{"formula": "LiCo₂GaO₄", "sg": "C2/m, monoclinic", "case": "biaxially strained by +3% in the (001) plane", "xc": "PBEsol", "remark": "doubtful: the gap is so narrow that the bands may be crossed or inverted", "calculated band gap [eV]": 0.06}
{"formula": "cubic BaCl₂", "xc": "HSE06@PBE", "calculated band gap [eV]": 6.71}
{"formula": "NbN", "sg": "P6₃/mmc, hexagonal", "case": "lattice fixed to that of MoN", "xc": "PBE", "calculated band gap [eV]": 0.00, "experiment": "unstrained NbN (δ, cubic, Fm-3m): band gap = 0 eV (a metal, no gap)"}
{"formula": "PdSi", "sg": "Pm-3m", "case": "at 1.5 GPa", "xc": "WC", "calculated band gap [eV]": 0.00, "experiment": "PdSi (B31, Pnma) at ambient pressure: band gap = 0 eV (a metal, no gap)"}
{"formula": "MgInSe₂I", "sg": "P2/m, monoclinic", "xc": "PW91", "calculated band gap [eV]": 0.57}
{"formula": "ordered PbSi₀.₅Ge₁.₅", "sg": "Cm, monoclinic", "xc": "revPBE", "calculated band gap [eV]": 0.00}
{"formula": "In₈P₃As₂Sb₃", "sg": "Pm, monoclinic", "case": "biaxially strained by +1.5% in the (100) plane", "xc": "LDA", "calculated band gap [eV]": 0.00}
{"formula": "PbSnO₃", "sg": "I4/m, tetragonal", "case": "biaxially strained by -3% in the (001) plane", "xc": "GLLB-SC", "calculated band gap [eV]": 2.87, "experiment": "unstrained PbSnO3 (Fd-3m): band gap = 2.8 eV (powder, UV-vis diffuse reflectance)"}
{"formula": "AlB₂N₃", "sg": "P6₃/mmc, hexagonal", "case": "at p = 3 GPa", "xc": "PBE0@PBE", "calculated band gap [eV]": 4.19}
{"formula": "wurtzite GaN", "sg": "P6₃mc, hexagonal", "case": "+1.5% shear deformation between [1-100] and [0001]", "xc": "HSE06@PBE", "calculated band gap [eV]": 3.18, "experiment": "unstrained GaN (hexagonal, P63mc): band gap = 3.44 eV (298 K)"}
{"formula": "SbWAs₃", "sg": "R-3c, rhombohedral", "xc": "PBEsol", "calculated band gap [eV]": 0.00}
{"formula": "rhombohedral BaTiO3", "sg": "R3m", "xc": "GW (G₀W₀@PBEsol)", "calculated band gap [eV]": 4.31, "experiment": "BaTiO3 (P4mm): band gap = 3.3 eV (n-type)"}